Calculated properties

Formula & Symmetry & System & Functional & Remark & Result & expt. \\
\hline
CGeSi & Imm2 & (010) face, 5.1 Å thick layer & PBEsol & - & DOS within ~0.2 eV of EF 0.418 states/eV per atom & - \\
SiTi & Cmmm & (010) face, 8.4 Å thick layer & WC & - & work function Φ 3.62 eV & - \\
K8SSe3 & Pm-3m & - & PBE & - & aggregate shear-wave velocity VS 2.019 km/s; Debye temperature (elastic) 199.5 K & - \\
C5Hf2Ta3 & R-3m & - & TPSS & - & DOS within ~0.4 eV of EF 0.267 states/eV per atom & - \\
SrCeO3 & P3m1 & (11-20) surface, 5.8 Å film & HSE06 & - & conduction band minimum below the vacuum level 1.48 eV & - \\
rock-salt MgS & Fm-3m & (001) surface, 10.4 Å film & PBEsol & - & specific surface energy 0.49 J/m2 & - \\
GeNi2Pd3Si2V & Pm & - & PBE & - & calculated energy gap 0.00 eV & - \\
GeSeSn4Te4 & R3m & - & PBEsol & - & lattice constant a 4.332 Å; unit cell dimension c 53.56 Å; ρ 6.506 g cm⁻³; nearest-neighbor distance averaged over all atoms 2.988 Å; shortest interatomic distance d_min 2.897 Å & - \\
LiPd2Sn & Fm-3m & Cu substituting for Pd, 1 in 16 & PBEsol & - & DOS within ~0.4 eV of EF 0.382 states/eV per atom & - \\
GeLi2O6Te & R3 & - & PBEsol & - & volume 10.5 Å³/atom & - \\
Al3GaN4 & Cm & - & PBEsol & - & calculated energy gap 3.28 eV & Al0.75Ga0.25N (alloy, wurtzite, P63mc): band gap = 5.25 eV (film, 300 K, deep-UV photoluminescence) \\
GeLaO8SiTa & I-4m2 & - & PBEsol & - & ρ 6.255 g cm⁻³; nearest-neighbor distance averaged over all atoms 1.788 Å; lattice constant a 6.914 Å; unit cell dimension c 6.092 Å; mean bond length at the Si site for 4-fold coordination 1.636 Å; mean bond length at the Ge site for 4-fold coordination 1.773 Å & - \\
InGaSc2O6 & Cm & - & PBE & - & volume 12.3 Å³/atom & - \\
O4TiV & Cmmm & (010) face, 13.0 Å thick layer & PBEsol & - & specific surface energy 0.40 J/m2 & - \\
GeSiTi2 & C2/m & - & r2SCAN & - & volume 15.2 Å³/atom & - \\
Nb2S7SeW2 & Pm & - & PBE+D3(BJ) & - & lattice constant a 5.624 Å; lattice parameter b 3.242 Å; unit cell dimension c 12.04 Å & - \\
AlAsB3Sb3 & R3m & - & PET-OMAD-S+D3(BJ) (machine-learned potential) & - & K0 90 GPa & - \\
GaAl4P4As & R3m & - & PBEsol & - & volume 20.9 Å³/atom & - \\
As2Pd & Pa-3 & (001) face, 12.0 Å thick layer & PBEsol & - & DOS within ~0.2 eV of EF 0.267 states/eV per atom & - \\
delta-NW & P-6m2 & - & LDA & - & lattice constant a 2.825 Å; unit cell dimension c 2.846 Å; ρ 16.70 g cm⁻³; nearest-neighbor distance averaged over all atoms 2.164 Å; shortest interatomic distance d_min 2.164 Å & a = 2.893, c = 2.826 Å (hexagonal, WC type (Bh), possibly oxygen-containing), density = 15940 kg/m³ (hexagonal) \\
WMoTeSe3 & Cm & neutral O interstitial, 24-atom cell, from the pure elements & LAK & doubtful: it includes the strain energy of another functional's geometry & E_form 0.67 eV & - \\
GeSi9C2 & Cm & - & PBEsol & doubtful: it relaxed to a cell whose proportions differ from the given one's by over 8% & DOS within ~0.4 eV of EF 0.137 states/eV per atom & - \\
As4BaCd4Sr & P-3m1 & neutral antisite Ba on the Cd sublattice (BaCd) (site 1 of 2), vs. pure elements, 30 atoms/cell & SevenNet-l3i5 (machine-learned potential) & - & E_form -0.54 eV & - \\
AlIn5N6 & P3m1 & neutral N-site vacancy (VN) (site 5 of 6), vs. pure elements, 36 atoms/cell & PET-OMat-S (machine-learned potential) & - & E_form 1.00 eV & - \\
AlO3Y & P3m1 & - & PBEsol & - & reciprocal of the direction-averaged inverse hole effective mass 1.280 m_e & - \\
Hf2MgO5 & Cmcm & (001) face, 5.2 Å thick layer & PBE & - & ionization potential 5.49 eV & - \\
D022 VNi3 & I4/mmm & - & PET-OMat-S (machine-learned potential) & - & formation enthalpy -0.24 eV per atom & - \\
C3HfTa2 & I4/mmm & (001) face, 20.2 Å thick layer & PBEsol & - & nearest-neighbor distance averaged over all atoms 2.195 Å; slab thickness d between the centres of the outermost atoms 18.05 Å; shortest interatomic distance d_min 2.082 Å & - \\
Al4S2SeTe & P3m1 & Sn replacing Al (SnAl) (site 3 of 4), 1/16 substitution & PBE+D3(BJ) & doubtful & substitution energy E_sub 0.96 eV & - \\
CoNiSi & F-43m & (110) face, 9.5 Å thick layer & PBE & - & nearest-neighbor distance averaged over all atoms 2.296 Å; slab thickness d between the centres of the outermost atoms 7.710 Å; shortest interatomic distance d_min 2.266 Å & - \\
BiMn & P63/mmc & (11-20) face, 6.5 Å thick layer & PBE & - & DOS within ~0.4 eV of EF 0.624 states/eV per atom; DOS spin polarization near EF -17.78 %; largest atomic spin magnetic moment 3.668 μB & - \\
TaW & - & (010) film, about 9 Å thick ({110} on the underlying cubic axes) & PW91 & - & DOS within ~0.2 eV of EF 0.789 states/eV per atom & - \\